| Formula | Space group | Theory | Average volume per atom [A^3/atom] | measured |
|---|---|---|---|---|
| orthorhombic intermetallic LiAu2Tl | Pmma, orthorhombic | DFT-r2SCAN | 21.9 | - |
| ZnGaAlGeN4 | I-4 | DFT-HSE06 | 11.1 | - |
| orthorhombic intermetallic ScGa2 | Imma, orthorhombic | DFT-r2SCAN | 17.7 | volume 18.06 Å³/atom (diffraction) |
| monoclinic Ba3Al6Si2O16 | C2, monoclinic | DFT-r2SCAN | 15.0 | - |